Li4Au2PbSn [R3m]; DFT (PBEsol); unit-cell edge length a: 4.604 Å; cell parameter along the c axis: 22.62 Å; ρ_calc: 8.970 g cm⁻³; mean nearest-neighbour (NN) spacing: 2.775 Å
CuAu-type NaBi, at a pressure of 0.5 GPa; DFT (PBEsol); unit-cell edge length a: 3.386 Å; cell parameter along the c axis: 4.774 Å; ρ_calc: 7.037 g cm⁻³; mean nearest-neighbour (NN) spacing: 3.381 Å; minimum distance from Na to its nearest neighbors: 3.381 Å; longest Na–X distance (X = first-shell neighbor): 3.386 Å [measured: NaBi (P4/mmm) at ambient pressure: a = 3.46, c = 4.8 Å (powder), density = 6.65 g/cm³ (X-ray)]
PtReSe4 [P3m1], at a pressure of 3 GPa; rev-vdW-DF2; unit-cell edge length a: 3.583 Å; cell parameter along the c axis: 10.97 Å; ρ_calc: 9.489 g cm⁻³; mean nearest-neighbour (NN) spacing: 2.519 Å; minimum distance from Re to its nearest neighbors: 2.541 Å; longest Re–X distance (X = first-shell neighbor): 2.544 Å
HfTaCSi [P4/mmm]; DFT (PBE); unit-cell edge length a: 3.476 Å; cell parameter along the c axis: 4.963 Å; ρ_calc: 11.06 g cm⁻³; mean nearest-neighbour (NN) spacing: 2.458 Å
TiNbC2 [P4/mmm], under biaxial strain of +4.5% in the (001) plane; DFT (PBEsol); unit-cell edge length a: 3.239 Å; cell parameter along the c axis: 4.300 Å; ρ_calc: 6.066 g cm⁻³; mean nearest-neighbour (NN) spacing: 2.150 Å; minimum distance from C to its nearest neighbors: 2.150 Å; longest C–X distance (X = first-shell neighbor): 2.290 Å
AuIn3 [C2/m], under biaxial strain of -0.75% in the (001) plane; DFT (PBEsol); unit-cell edge length a: 6.134 Å; cell length b: 3.548 Å; cell parameter along the c axis: 8.878 Å; ρ_calc: 9.611 g cm⁻³; mean nearest-neighbour (NN) spacing: 2.877 Å; minimum distance from In to its nearest neighbors: 2.797 Å
VSn2S3Se3 [P3m1]; PBE+D3(BJ); unit-cell edge length a: 3.618 Å; cell parameter along the c axis: 17.46 Å; ρ_calc: 5.213 g cm⁻³; mean nearest-neighbour (NN) spacing: 2.572 Å; minimum distance from S to its nearest neighbors: 2.569 Å; longest S–X distance (X = first-shell neighbor): 2.573 Å
ordered Ge1.5Si1.5N4 [R-3m]; DFT (PBEsol); unit-cell edge length a: 5.653 Å; cell parameter along the c axis: 13.84 Å; ρ_calc: 5.387 g cm⁻³; mean nearest-neighbour (NN) spacing: 1.837 Å; minimum distance from N to its nearest neighbors: 1.777 Å; longest N–X distance (X = first-shell neighbor): 1.985 Å
Cs2TiWCl6 [P-3m1]; DFT (PBE); unit-cell edge length a: 7.899 Å; cell parameter along the c axis: 5.235 Å; ρ_calc: 4.170 g cm⁻³; mean nearest-neighbour (NN) spacing: 2.723 Å
Ag2CdMnCl6 [R3]; DFT (PBEsol); unit-cell edge length a: 6.599 Å; cell parameter along the c axis: 17.75 Å; ρ_calc: 4.434 g cm⁻³; mean nearest-neighbour (NN) spacing: 2.528 Å
RhPd [P4/mmm], uniaxial strain ∥ [110]: -3.6%; DFT (PBEsol); unit-cell edge length a: 2.680 Å; cell parameter along the c axis: 3.873 Å; ρ_calc: 12.51 g cm⁻³; mean nearest-neighbour (NN) spacing: 2.678 Å; minimum distance from Rh to its nearest neighbors: 2.678 Å; longest Rh–X distance (X = first-shell neighbor): 2.740 Å
Nb2TiVO8 [C2/m]; DFT (PBEsol); unit-cell edge length a: 9.392 Å; cell length b: 5.933 Å; cell parameter along the c axis: 4.700 Å; ρ_calc: 5.232 g cm⁻³; mean nearest-neighbour (NN) spacing: 1.977 Å; conventional unit cell angle β: 90.86 degrees
1T-FeCl2 [P-3m1], -3% biaxial strain in the (0001) plane; rev-vdW-DF2; unit-cell edge length a: 3.368 Å; cell parameter along the c axis: 5.945 Å; ρ_calc: 3.603 g cm⁻³; mean nearest-neighbour (NN) spacing: 2.428 Å; minimum distance from Cl to its nearest neighbors: 2.428 Å; longest Cl–X distance (X = first-shell neighbor): 2.428 Å [measured: unstrained FeCl2 (lawrencite, R-3m): density = 3.16 g/cm³ (specific gravity)]
CaMnO2 [C2/m]; DFT (PBE); unit-cell edge length a: 5.706 Å; cell length b: 3.302 Å; cell parameter along the c axis: 5.636 Å; ρ_calc: 4.227 g cm⁻³; mean nearest-neighbour (NN) spacing: 2.294 Å; conventional unit cell angle β: 110.0 degrees
Sr3AlNbO7 [I4mm], under biaxial strain of +0.5% in the (001) plane; DFT (PBEsol); unit-cell edge length a: 3.914 Å; cell parameter along the c axis: 20.47 Å; ρ_calc: 5.239 g cm⁻³; mean nearest-neighbour (NN) spacing: 2.073 Å; minimum distance from Nb to its nearest neighbors: 1.897 Å; longest Nb–X distance (X = first-shell neighbor): 2.027 Å
Cu2In2SSe3 [C2]; DFT-LDA; unit-cell edge length a: 12.67 Å; cell length b: 5.635 Å; cell parameter along the c axis: 5.645 Å; ρ_calc: 5.755 g cm⁻³; mean nearest-neighbour (NN) spacing: 2.351 Å; conventional unit cell angle β: 116.4 degrees
iron selenide [P4/nmm], under biaxial strain of -1.5% in the (001) plane; rev-vdW-DF2 (remark: doubtful); unit-cell edge length a: 3.588 Å; cell parameter along the c axis: 5.549 Å; ρ_calc: 6.267 g cm⁻³; mean nearest-neighbour (NN) spacing: 2.297 Å; minimum distance from Se to its nearest neighbors: 2.297 Å; longest Se–X distance (X = first-shell neighbor): 2.297 Å [measured: unstrained FeSe (P4/nmm): density = 6.7 g/cm³ (300 K); unstrained FeSe (tetragonal, LiOH type, P4/nmm): a = 3.773, c = 5.529 Å (Fe-rich, 43.8 at.% Se)]
magnesium orthotitanate [P4_122]; DFT-LDA; unit-cell edge length a: 5.920 Å; cell parameter along the c axis: 8.303 Å; ρ_calc: 3.663 g cm⁻³; mean nearest-neighbour (NN) spacing: 1.934 Å; minimum distance from O to its nearest neighbors: 1.882 Å; longest O–X distance (X = first-shell neighbor): 2.082 Å [measured: a = 5.975, c = 8.414 Å (powder diffraction), density = 3.52 g/cm³ (tetragonal)]
Zr4CN3 [Cmmm], uniaxial strain ∥ [001]: -2%; DFT (PBE); unit-cell edge length a: 6.590 Å; cell length b: 9.276 Å; cell parameter along the c axis: 3.207 Å; ρ_calc: 7.097 g cm⁻³; mean nearest-neighbour (NN) spacing: 2.296 Å; minimum distance from Zr to its nearest neighbors: 2.288 Å
NaLiAs2Se4 [Cm], uniaxial strain ∥ [010]: +2%; DFT (PBEsol); unit-cell edge length a: 5.574 Å; cell length b: 5.592 Å; cell parameter along the c axis: 11.62 Å; ρ_calc: 4.554 g cm⁻³; mean nearest-neighbour (NN) spacing: 2.472 Å; minimum distance from As to its nearest neighbors: 2.329 Å
beta-NaFeO2-type zinc germanium nitride, under biaxial strain of -2.4% in the (001) plane; DFT (PBE); unit-cell edge length a: 5.378 Å; cell length b: 6.340 Å; cell parameter along the c axis: 5.308 Å; ρ_calc: 6.093 g cm⁻³; mean nearest-neighbour (NN) spacing: 1.896 Å; minimum distance from Zn to its nearest neighbors: 2.016 Å [measured: ZnGeN2 (Pna21): a = 5.467, b = 6.446, c = 5.191 Å (powder XRD, on the paper's own axes)]
antimony oxybromide, 2D form; DFT (PBEsol); unit-cell edge length a: 3.780 Å; mean nearest-neighbour (NN) spacing: 2.529 Å; separation of the outermost nuclei along the surface normal: 5.542 Å
Al3B4N6P [Imm2], under biaxial strain of +1% in the (100) plane; DFT (PBE); unit-cell edge length a: 2.752 Å; cell length b: 2.901 Å; cell parameter along the c axis: 30.64 Å; ρ_calc: 3.248 g cm⁻³; mean nearest-neighbour (NN) spacing: 1.715 Å; minimum distance from B to its nearest neighbors: 1.624 Å
Na2BiNbO6 [R-3], at a pressure of 2 GPa; DFT (PBE); unit-cell edge length a: 5.620 Å; cell parameter along the c axis: 13.89 Å; ρ_calc: 5.821 g cm⁻³; mean nearest-neighbour (NN) spacing: 2.068 Å; mean Na-site bond distance (CN = 3): 2.331 Å
TiNi2Al [Fm-3m]; DFT (PBEsol); unit-cell edge length a: 5.828 Å; ρ_calc: 6.450 g cm⁻³; mean nearest-neighbour (NN) spacing: 2.524 Å [measured: a = 5.872 Å (Cu2MnAl type), density = 6.38 g/cm³ (DO3)]
Th3P4-type zirconium(IV) nitride; DFT (PBEsol); unit-cell edge length a: 6.705 Å; ρ_calc: 7.264 g cm⁻³; mean nearest-neighbour (NN) spacing: 2.234 Å [measured: a = 6.74 Å (powder), density = 7.15 g/cm³ (cubic (c-Zr3N4))]
La3NbO7 [Cmmm]; DFT (PBE); unit-cell edge length a: 7.741 Å; cell length b: 11.17 Å; cell parameter along the c axis: 3.969 Å; ρ_calc: 6.016 g cm⁻³; mean nearest-neighbour (NN) spacing: 2.174 Å
K10N3I [P-6m2], uniaxial strain ∥ [0001]: +2.4%; DFT (PBEsol); unit-cell edge length a: 10.34 Å; cell parameter along the c axis: 5.564 Å; ρ_calc: 1.806 g cm⁻³; mean nearest-neighbour (NN) spacing: 2.910 Å; minimum distance from I to its nearest neighbors: 4.007 Å; longest I–X distance (X = first-shell neighbor): 4.007 Å
VRuSi [F-43m]; DFT (PBEsol); unit-cell edge length a: 5.659 Å; ρ_calc: 6.600 g cm⁻³; mean nearest-neighbour (NN) spacing: 2.450 Å
olivine-type LiCdPO4; DFT (PBEsol); unit-cell edge length a: 10.76 Å; cell length b: 6.288 Å; cell parameter along the c axis: 4.792 Å; ρ_calc: 4.390 g cm⁻³; mean nearest-neighbour (NN) spacing: 1.726 Å
InGa3N4 [Cm], -3% biaxial strain in the (100) plane; DFT (PBEsol); unit-cell edge length a: 12.15 Å; cell length b: 3.168 Å; cell parameter along the c axis: 5.508 Å; ρ_calc: 6.662 g cm⁻³; mean nearest-neighbour (NN) spacing: 1.942 Å; minimum distance from Ga to its nearest neighbors: 1.901 Å
ordered Ga0.125Al0.875P [Pm], uniaxial strain ∥ [010]: +2%; r2SCAN meta-GGA; unit-cell edge length a: 6.332 Å; cell length b: 7.886 Å; cell parameter along the c axis: 6.646 Å; ρ_calc: 2.534 g cm⁻³; mean nearest-neighbour (NN) spacing: 2.369 Å; minimum distance from Ga to its nearest neighbors: 2.368 Å